Computed values

r2SCAN gives TaLi3O4 [C2/m, monoclinic] an atomic volume of 9.3 Å³ per atom. When TaLi3O4 (C2/c) is measured, the volume is 9.39 Å³/atom (diffraction). r2SCAN gives Ga5Ca [I4/mmm, tetragonal] a Ca 3d PDOS at E_F (states/eV/Ca atom) of 0.28, a Ga 4s PDOS at E_F (states/eV/Ga atom) of 0.049 and a Ga 4p PDOS at E_F (states/eV/Ga atom) of 0.19. r2SCAN + SOC predicts that Cd2SbBr [I-42d, tetragonal] has a spin splitting of the valence band of 54 meV, a spin splitting of the conduction band of 0.00 meV and a CB spin-splitting coefficient α of 0.09 eV Å. r2SCAN+rVV10 gives Be4CdTe5 [I-4m2, tetragonal] a Bader volume averaged over Cd sites of 23.0 Å³, a Bader volume averaged over Be sites of 3.1 Å³ and a Bader volume averaged over Te sites of 42.1 Å³. r2SCAN gives Ca2Au5Zn5 [Pmmm] a free-carrier plasma frequency of 6.28 eV, a √⟨v_F²⟩ of 8.51 ×10⁵ m/s, a resistivity–mean free path product (ρλ) of 11.6 ×10⁻¹⁶ Ω m², a lowest plasma frequency ω_p of 5.40 eV, a maximum Drude plasma frequency of 7.51 eV and a ρλ product along the best axis of 8.69 ×10⁻¹⁶ Ω m². r2SCAN + SOC predicts that Ni3CrLa2As4 [P-4m2, tetragonal] has a magnetocrystalline anisotropy constant of -0.19 MJ/m³, a magnetocrystalline anisotropy (MCA) of -0.21 meV per magnetic atom and a spin magnetization of 0.24 T. r2SCAN predicts that HgSrO2 [R-3m, rhombohedral] has an energy offset between the first and second valence bands of 0.00 eV. r2SCAN gives Bi2Pt3S2 [I213, cubic] a calculated band gap E_g of 0.00 eV. r2SCAN predicts that CoPd2Au [R-3m] has an atomic volume of 14.8 Å³ per atom. r2SCAN+rVV10 gives Rb3Y3PaSe8 [R-3m] a K_0 of 34 GPa. r2SCAN+rVV10 shifted to the HSE06 gap gives C13H15N3O8 [P-1] a n (λ = 589 nm, E at 25° to c) of 1.50, a refractive index at 589 nm in a direction 26° from the a axis of 1.87 and an index of refraction at 589 nm along a principal axis tilted 43° from b of 1.91. r2SCAN+rVV10 gives Ba3GeCl2 [Immm, orthorhombic] a barium 5p occupation number per atom of 5.9, an occupied Ba 5p band center relative to the Fermi level of -14.22 eV, a germanium 4s occupation number per atom of 1.7, an occupied Ge 4s band center relative to the Fermi level of -6.94 eV, a germanium 4p occupation number per atom of 4.5 and an occupied Ge 4p band center relative to the Fermi level of -0.70 eV.